hybrid DFT (HSE06) gives InAl<sub>7</sub>N<sub>5</sub>P<sub>3</sub> (Pm, monoclinic) an enthalpy of formation of -0.74 eV/atom.
DFT (r2SCAN) gives Ba<sub>2</sub>ZnSeO<sub>6</sub> (Fm-3m, cubic) (-1.2% (001) biaxial strain) a total energy per atom referenced to zero strain of 1.338 meV per atom and a mean in-plane normal stress in the tension-positive convention of -1.537 GPa.
hybrid DFT (HSE06) gives YPd<sub>2</sub>Cd (P6<sub>3</sub>/mmc, hexagonal) (under an applied pressure of 9 GPa) a calculated band-gap energy of 0.00 eV.
DFT (r2SCAN) predicts that Ba2Ag2SeTeF2 (P4mm) (+1.5% biaxial strain in the (100) plane) has a total energy per atom referenced to zero strain of 2.936 meV per atom and a mean in-plane normal stress in the tension-positive convention of 1.293 GPa.
DFT (r2SCAN) predicts that KMgCuSe<sub>2</sub> (P2/c, monoclinic) (under an applied pressure of 4 GPa) has an a of 7.467 angstrom, a unit-cell edge length b of 5.561 angstrom, a unit-cell edge length c of 6.016 angstrom, a volumetric mass density of 4.139 g/cm3, an average nearest-neighbour interatomic distance of 2.510 angstrom and a distance from magnesium to the closest atom in its first coordination shell of 2.557 angstrom.
DFT-LDA gives MgRuSi<sub>2</sub>O<sub>6</sub> (C2/m, monoclinic) a calculated minimum direct energy gap of 1.069 eV.
DFT (r2SCAN) predicts that HfZrTiMnAl<sub>3</sub> (P3m1, trigonal) (remark: doubtful) has a magnetization M of 0.31 μB per atom.
DFT (r2SCAN) predicts that HfSi<sub>2</sub>C<sub>3</sub> (P3m1, trigonal) has a lowest q = 0 optical phonon frequency ν<sub>opt</sub> (minus sign if imaginary) of -27.81 cm^-1, an orientationally averaged electronic relative permittivity ε<sub>r</sub>,∞ of 10.08 and a polarization-averaged long-wavelength refractive index of 3.175.
DFT (PBEsol) gives ZrPdTe<sub>4</sub> (P-3m1, trigonal) a bulk elastic modulus of 43 GPa.
DFT (r2SCAN) predicts that potassium hydrosulfide (I4/m, tetragonal) has a lowest q = 0 optical phonon frequency ν<sub>opt</sub> (minus sign if imaginary) of 65.81 cm^-1, an orientationally averaged electronic relative permittivity ε<sub>r</sub>,∞ of 3.155, a polarization-averaged long-wavelength refractive index of 1.776 and an optical birefringence (extraordinary minus ordinary) of -0.088.
hybrid DFT (HSE06) predicts that molybdenum mononitride (P6<sub>3</sub>/mmc, hexagonal) (under an applied pressure of 4.5 GPa) has a density of states within about 0.2 eV of the Fermi energy of 0.272 states/eV per atom.
hybrid DFT (HSE06) predicts that TlSbF<sub>4</sub> (C2, monoclinic) (+2% (001) biaxial strain) has a volume per atom of 22.4 Å3/atom. In the lab, unstrained TlSbF4 (P21/c) shows a volume of 18.04 Å³/atom (diffraction).
DFT (PBEsol) predicts that ZnMnP (P4/nmm, tetragonal) (remark: doubtful: it relaxed to a cell whose proportions differ from the given one's by over 8%) has a magnetization M of 0.20 μB per atom.
PET-MAD-S 1.6 (machine-learned potential) predicts that Fr<sub>2</sub>LuAgI<sub>6</sub> (Fm-3m, cubic) has a Poisson's ratio (Voigt–Reuss–Hill average) of 0.301, an aggregate compressional wave velocity V<sub>P</sub> of 2.244 km/s, a speed of sound (shear waves, polycrystal) of 1.198 km/s and a θ<sub>D</sub>^el of 113.2 K.
MACE-MPA-0+D3(BJ) (machine-learned potential) predicts that CaZn3S2Se2 (R3m) (remark: without LO-TO splitting) has an ω<sub>max</sub>(Γ) of 324 cm^-1.
DFT (r2SCAN) gives SnSe<sub>2</sub>O<sub>6</sub> (P2<sub>1</sub>/c, monoclinic) (-1.2% (100) biaxial strain) a total energy per atom referenced to zero strain of 0.707 meV per atom and a mean in-plane normal stress in the tension-positive convention of -0.661 GPa.